First-principles data

Calculations on trigonal ThLi2N2 (space group P-3, trigonal) with r²SCAN+rVV10 yield a density of 7.03 g/cm³, an energy above competing phases of -114 meV/atom and a cohesive energy of 5.08 eV/atom. In the lab, it shows a density of 6.98 g/cm³ (X-ray density).
With r²SCAN+rVV10, we obtain for 2H-NbSe2 (space group P63/mmc, hexagonal) a formation energy of -1.01 eV/atom.
Calculations on cubic In3Hg4Mg11 (space group Fm-3m, cubic) with r2SCAN yield a calculated band gap of 0.00 eV.
With r2SCAN, we obtain for rhombohedral TaCsF6 (space group R-3, rhombohedral) a density of 4.89 g/cm³.
With the learned potential PET-MAD, at its own relaxed structure and not DFT's, we obtain for cubic Al2ScLi (space group Fm-3m, cubic) a volume in a learned potential, at its own relaxed structure of 17.85 Å³ per atom, a formation energy in a learned potential, at its own relaxed structures of -0.239 eV per atom and an energy above rivals in a learned potential, at its own relaxed structures of 165 meV per atom.
With r²SCAN+rVV10, we obtain for orthorhombic SmSCl (space group Pmmn, orthorhombic) a volume of 27.5 Å³/atom.
Calculations on orthorhombic RbCl3 (space group Pnnm, orthorhombic) with r²SCAN+rVV10 yield a volume of 30.5 Å³/atom.
Calculations on Li2Mg2In (space group P4/mbm) with r2SCAN yield a magnetic moment of 0.00 μB/atom.
Calculations on tetragonal BaK4P2Se (space group I4/mcm, tetragonal) with r²SCAN+rVV10, averaged at 300 K yield a mean hole mass of 0.56 mₑ.
With G0W0 with spin-orbit coupling, we obtain for trigonal Tl3PO4 (space group P-3, trigonal) a calculated band gap of 4.05 eV.
With PBEsol, from the optical spectrum, we obtain for monoclinic RhMg2Sr2 (space group P21/m, monoclinic) (wavelength: 633, thickness: 10) a plasma energy of the free electrons of 2.82 eV.
With HSE06+D3, we obtain for Pb3Se2Br2 (space group R-3m) a formation energy of -0.74 eV/atom.
With HSE06, we obtain for orthorhombic SnCu2Rb2Te4 (space group Fmm2, orthorhombic) a calculated least direct gap of 1.13 eV, a density of 5.30 g/cm³ and an energy above competing phases of 13 meV/atom.
Calculations on monoclinic BiHo6SbO6 (space group Cm, monoclinic) (temperature: 300) with Boltzmann equation in r²SCAN yield a mean lattice thermal conductivity in r2SCAN at 300 K of 1.7 W/(m K), a lattice thermal conductivity in its worst direction at 300 K by the Boltzmann equation in r2SCAN of 1.35 W/(m K), a ratio of the best direction's lattice thermal conductivity to the worst's at 300 K by the Boltzmann equation in r2SCAN of 1.61, a mean width of the phonons, as a share of their frequency, in r2SCAN at 300 K of 4.3 % and a share of the lattice thermal conductivity that is tunnelling between modes at 300 K by the Boltzmann equation in r2SCAN of 15 %.
With HSE06+D3, we obtain for orthorhombic LiGe2P3 (space group Imm2, orthorhombic) a magnetic moment of 0.00 μB/atom.
Calculations on tetragonal CoThP (space group I41md, tetragonal) with PBE yield a formation energy of -1.15 eV/atom.
Calculations on trigonal Sc2NCl2 (space group P-3m1, trigonal) with r2SCAN yield a phonon-limited resistivity at 300 K along the best direction in r2SCAN of 26.98 μΩ cm, a ratio of the highest to the lowest resistivity by direction in r2SCAN of 80.78, a phonon-limited resistivity at 77 K by Ziman's formula in r2SCAN of 2.62 μΩ cm, a rise of the phonon-limited resistivity with temperature at 300 K in r2SCAN of 0.44 % per K, a Drude lifetime of the electrons at 300 K in r2SCAN of 11.2 fs and a plasma energy in r2SCAN of 3.29 eV.
With r2SCAN, we obtain for hexagonal Ti2SbP (space group P63/mmc, hexagonal) a plasma energy in r2SCAN of 2.26 eV, a resistivity at 300 K of a square wire 8 nm wide in r2SCAN of 64.2 μΩ cm, a phonon-limited resistivity at 77 K by Ziman's formula in r2SCAN of 2.88 μΩ cm, a rise of the phonon-limited resistivity with temperature at 300 K in r2SCAN of 0.40 % per K, a Drude lifetime of the electrons at 300 K in r2SCAN of 30.5 fs and a ratio of the highest to the lowest resistivity by direction in r2SCAN of 1.26.
With r²SCAN+rVV10, for the best-conducting or the mean polarisation, we obtain for tetragonal AcLiSb2Se (space group P4/nmm, tetragonal) (remark: above a zero of ε1 at 2.99 eV that is too damped to count) an energy of the lowest plasmon for the best-conducting or the mean polarisation of 12.63 eV.
With a switching path (energies and Berry phases in r²SCAN+rVV10), we obtain for orthorhombic Nb2SrSe4 (space group Pmn21, orthorhombic) an ideal switching field of 46.4 MV/cm.
Calculations on monoclinic LaICl2 (space group P21/m, monoclinic) with r2SCAN yield an electronic permittivity by r2SCAN of 4.30.
Calculations on AlICl4 (space group C2) with HSE06 yield a calculated least direct gap of 3.00 eV.
With r²SCAN with spin-orbit coupling, we obtain for Bi2InAlSe6 (space group P3m1) a valley splitting of the valence edge in r2SCAN of 0.000 meV.
Calculations on cubic OsTi3 (space group Pm-3n, cubic) with r2SCAN yield a density of 8.87 g/cm³, a cohesive energy of 5.86 eV/atom and a states at Fermi level of 1.12 per eV per atom.
Calculations on monoclinic Ba(ClO3)2·H2O (space group C2/c, monoclinic) with HSE06 yield a calculated least direct gap of 7.13 eV.
Calculations on orthorhombic ThTe3 (space group Cmcm, orthorhombic) with r²SCAN+rVV10 yield a formation energy of -1.10 eV/atom.
Calculations on trigonal BaSb2O6 (space group P-31m, trigonal) with r²SCAN+rVV10 yield a calculated band gap of 3.79 eV.
Calculations on tetragonal NaRbO (space group P4/nmm, tetragonal) with r²SCAN+rVV10 yield a magnetic moment of 0.00 μB/atom.
With HSE06, we obtain for Cu2GeS3 (space group Cmc21) a calculated band gap of 0.54 eV. Measurements on Cu2GeS3 (Cc) find a band gap of 1.59 eV (exciton photoluminescence).
Calculations on tetragonal ZrBa2Si2O8 (space group P4bm, tetragonal) with r2SCAN yield a density of 4.60 g/cm³, an energy above competing phases of 25 meV/atom and a cohesive energy of 6.55 eV/atom.
With an optimally tuned hybrid (PBE-based, with a spin-orbit correction), we obtain for rock-salt AgBr (space group Fm-3m) a calculated excess of the least direct gap over the band gap, by the optimally tuned hybrid of 1.71 eV.
Calculations on rhombohedral In2TeSe2 (space group R3m, rhombohedral) with r²SCAN+rVV10 yield a density of 5.79 g/cm³, an energy above competing phases of 16 meV/atom and a cohesive energy of 3.21 eV/atom.